Au<sub>2</sub>TcI<sub>6</sub> (R-3) / r2SCAN+rVV10 / net magnetic moment 0.00 μB per atom
SrGa2Te4 (Cccm) / HSE06 hybrid DFT / computed least direct gap 1.23 eV [measured: SrGa2Te4 (I4/mcm): band gap 0.93 eV (powder, 295 K, diffuse reflectance)]
Ca2H(BH4)3 (Cm) / r2SCAN meta-GGA / density 1.27 g/cm³ / energy above competing phases 28 meV/atom / cohesive energy 3.35 eV/atom
TcAsP3 (P-1) / r2SCAN meta-GGA / energy given off on taking up O2 5.64 eV per molecule / mass that the first step takes up as O2 57.2 %
LiBC (P6<sub>3</sub>/mmc) / r2SCAN+rVV10 / computed band gap 1.08 eV
Cs<sub>2</sub>Sr<sub>3</sub>Ge<sub>2</sub>Si<sub>6</sub> (R-3m) / HSE06 hybrid DFT / computed least direct gap 1.59 eV
ZrRhGa (P-62m) / r2SCAN meta-GGA / formation energy -0.90 eV per atom
CsMoF<sub>6</sub> (C2/m) / GGA-PBE / volume 20.5 Å³ per atom
beta-Na<sub>2</sub>S<sub>2</sub> / r2SCAN+rVV10 / shear modulus 18 GPa / Young's modulus 44 GPa
SrBe<sub>2</sub>F<sub>6</sub> (C2) / r2SCAN meta-GGA / net magnetic moment 0.00 μB per atom
NaMn<sub>4</sub>AsSe<sub>3</sub> (Pmm2) / r2SCAN meta-GGA / largest atomic moment 4.03 μB / magnetisation 0.00 T / lead of parallel spins over the best other order -429 meV per magnetic atom
Pd<sub>3</sub>PtPb<sub>2</sub>Bi<sub>2</sub> (Cm) / r2SCAN meta-GGA / volume 21.2 Å³ per atom
Li3MnSnP3 (Pmmn) / r2SCAN meta-GGA / density 3.19 g/cm³ / cohesive energy 3.22 eV/atom
Li<sub>3</sub>Mn<sub>2</sub>Cr<sub>3</sub>S<sub>8</sub> (P-3m1) / r2SCAN+rVV10 / density 3.57 g/cm³ / energy above competing phases 31 meV/atom / cohesive energy 4.21 eV/atom
Rb<sub>2</sub>SrPtO<sub>4</sub> (P2/c) / r2SCAN meta-GGA / density 6.58 g/cm³ / cohesive energy 4.10 eV/atom
RbNaFe<sub>2</sub>O<sub>4</sub> (P2<sub>1</sub>) / GGA-PBE / formation energy -1.48 eV per atom